Simulation summary

Crystal; Symmetry; Method; Result; experiment
MnCoNiGe; P4/nmm; r²SCAN; compression modulus 184 GPa; -
Mg5Re2N8; Pm; r²SCAN; compression modulus 98 GPa; -
Cs(H2S)(SeH); Cm; G0W0 from r²SCAN; offset of the lowest direct bandgap above the fundamental bandgap in one-shot GW before excitonic corrections 0.02 eV; -
wurtzite-stannite copper cadmium germanium sulfide; -; HSE; computed band gap 1.67 eV; band gap 2.05 eV (orthorhombic wurtzite-like, quoted from earlier experiment)